{"compound": "ordered Ge0.25Si0.75", "space_group": "P3m1", "system": "(0001) plane strained biaxially by +2.4%", "method": "PBE", "elastic strain energy [meV/atom]": 14.84, "average in-plane stress (tensile positive) [GPa]": 4.524}
{"compound": "K2MgMnF6", "space_group": "C2/m", "method": "PBE", "bulk modulus B [GPa]": 52}
{"compound": "Mn2AlB2 MAB phase", "space_group": "Cmmm", "system": "-2.4% uniaxial strain along [100], other dimensions held", "method": "PET-OMat-S (machine-learned potential)", "elastic strain energy [meV/atom]": 7.708, "σ (uniaxial, tension positive) [GPa]": -11.67}
{"compound": "TiN", "method": "PBE", "density of states within about 0.2 eV of the Fermi energy [states/eV per atom]": 0.427, "average vF [10⁵ m/s]": 6.981}
{"compound": "ordered Mg0.5Cd0.5S", "space_group": "I-42d", "method": "LDA", "volume per atom [Å³ per atom]": 23}
{"compound": "B2 MnRh", "method": "PBEsol", "density of states within about 0.2 eV of the Fermi energy [states/eV per atom]": 0.771, "spin polarization near the Fermi level [%]": 75.87, "largest local spin magnetic moment μ_spin [μB]": 3.311, "expt.": "MnRh (tetragonal CuAu (L1_0) type, P4/mmm): ordered moment 2.3 μB (for Mn, 77 K, neutron diffraction)"}
{"compound": "ordered Cd0.5Hg0.5S0.5Se0.5", "space_group": "P3m1", "system": "-0.8% [0001] uniaxial strain", "method": "Stillinger-Weber (force field)", "remark": "without LO-TO splitting", "highest phonon wavenumber at q = 0 (without LO–TO splitting) [cm-1]": 346}
{"compound": "Ta2O5", "space_group": "Pmmn", "method": "PBEsol", "computed minimum vertical band gap [eV]": 2.841, "expt.": "Ta2O5 (Amm2): band gap 4.0 eV (powder, diffuse reflectance)"}
{"compound": "ordered MgZr0.5Ti0.5O3", "space_group": "Fm-3m", "method": "PBEsol", "volumetric mass density [g/cm^3]": 3.860, "⟨dNN⟩ [Å]": 2.096, "a [Å]": 7.874, "average distance from the Mg site to its 12 nearest neighbors [Å]": 2.784}
{"compound": "LuReNiAl", "space_group": "F-43m", "system": "(001) plane strained biaxially by +2.4%", "method": "PBEsol", "volumetric mass density [g/cm^3]": 11.80, "⟨dNN⟩ [Å]": 2.735, "minimum first-shell coordination distance d_min of Al [Å]": 2.735, "longest Al–neighbour distance in the first coordination sphere [Å]": 2.735, "strain perpendicular to the (001) plane [%]": -2.748}
{"compound": "CaCuOS", "space_group": "Pmmm", "system": "at 4.5 GPa", "method": "CHGNet 0.3.0 (machine-learned potential)", "volume per atom [Å³ per atom]": 15}
{"compound": "B1-MoN", "method": "PBEsol", "volumetric mass density [g/cm^3]": 9.222, "⟨dNN⟩ [Å]": 2.147, "a [Å]": 4.294, "d_min(Mo–any atom) [Å]": 2.147, "expt.": "MoN (B1, Fm-3m): a = 4.22 Å (average of high-Tc sputtered films); MoN (hexagonal): density 9.2 g/cm³ (298 K)"}